DFT results

CHGNet 0.3.0 (machine-learned potential) run on AlCu (space group #2), -2% uniaxial strain along [001] finished: mean atomic volume = 14 Å³/atom; vs measured: unstrained AlCu (C2/m): volume 14.03 Å³/atom (diffraction)
rSCAN run on molybdenum disulphide (MoS2), freestanding sheet (remark: doubtful: it includes the strain energy of another functional's geometry) finished: formation enthalpy = -0.8 eV per atom
HSE06@PBE run on In2GaAlO6 (space group #187) finished: calculated band-gap energy = 3.4 eV
PBE+D3(BJ) run on GaAl11 (space group #38) (remark: doubtful: it includes the strain energy of another functional's geometry) finished: formation enthalpy = 0.0 eV per atom
DFT (PBEsol) run on HfZr3O8 (space group #47) finished: formation enthalpy = -3.5 eV per atom
AM05 run on Mg3ZnO4 (space group #65), +1.2% biaxial strain in the (001) plane finished: energy relative to the unstrained structure = 2.824 meV per atom, mean biaxial stress (tension positive) = 3.966 GPa
PET-MAD-S 1.6 (machine-learned potential) run on LaCu2Sn2 (space group #129), +1.5% uniaxial strain along [001] finished: mean atomic volume = 21 Å³/atom; vs measured: unstrained LaCu2Sn2 (P4/nmm): volume 20.94 Å³/atom (diffraction)
DFT (PBEsol) run on NbP (space group I41md), +3% uniaxial strain along [001], other dimensions held (remark: without LO-TO splitting) finished: highest phonon wavenumber at q = 0 (without LO–TO splitting) = 376 1/cm; vs measured: unstrained NbP (I41md): highest zone-centre phonon 391 cm⁻¹ (single crystal, Raman at room temperature)
DFT (PBEsol) run on HfCo2PdSi4 (space group #6), -2.25% biaxial strain in the (010) plane finished: average DOS within approximately ±0.2 eV of the Fermi level = 0.487 states/eV per atom
DFT (PBEsol) run on beta-germanium(IV) nitride (space group #176) finished: cell parameter a = 8.057 Å, c lattice constant = 3.085 Å, crystallographic density D_x = 5.246 g/cm3, average distance from each atom to its closest neighbor = 1.837 Å, min. NN distance for Ge = 1.835 Å; vs measured: a = 8.038, c = 3.074 Å (β); Ge3N4 (rhombohedral, R-3): density 5.25 g/cm³ (pycnometry)
HSEsol run on TaV3O8 (space group #38) finished: magnetic moment = 0.3 μB/atom
MEAM (force field) run on MnFeNi6 (space group Fm-3m), -2.25% biaxial strain in the (001) plane, other dimensions held finished: energy relative to the unstrained structure = 14.81 meV per atom, mean biaxial stress (tension positive) = -9.902 GPa
DFT-LDA run on CoNi2Si6 (space group #164) finished: average DOS within approximately ±0.2 eV of the Fermi level = 0.198 states/eV per atom
PBE+D4 run on Mg3Zn2O5 (space group #12) finished: mean atomic volume = 10 Å³/atom
PBE+D3(BJ) run on BiSb3Te6 (space group #8), -2.4% biaxial strain in the (100) plane finished: longest Bi–X distance (X = first-shell neighbor) = 3.187 Å, lattice strain perpendicular to the (100) planes = 2.622 %
PET-MAD-S 1.6 (machine-learned potential) run on PbBi2S2Te2 (space group I-4m2) finished: formation enthalpy = -0.2 eV per atom